Calculated properties

In experiments on Ir2Al9 (P21/c), a = 6.378 Å (X-ray diffraction, on the paper's own axes).
Task: estimate the PBE result for Ir2Al9 (P21/c) (-2.4% uniaxial strain along [001]).
Answer: a-axis length 6.422 Å, lattice constant b 6.505 Å, c-axis lattice parameter 8.554 Å, crystallographic density Dx 5.852 g/cm³, mean NN distance 2.529 Å and d_min(Ir–first shell) 2.459 Å

Task: estimate the SevenNet-l3i5 (machine-learned potential) result for RbCsGeF6 (P3m1).
Answer: volume 18.9 Å^3/atom

Q: What does MACE-MPA-0 (machine-learned potential) give for SrGeO3 (R32) (remark: without LO-TO splitting)?
A: The maximum zone-center phonon frequency (no LO-TO splitting) is 715 cm^-1.

Q: What does PET-OMat-S (machine-learned potential) give for Sn2GeC (P-4m2) (at 2 GPa)?
A: The volume is 22.0 Å^3/atom.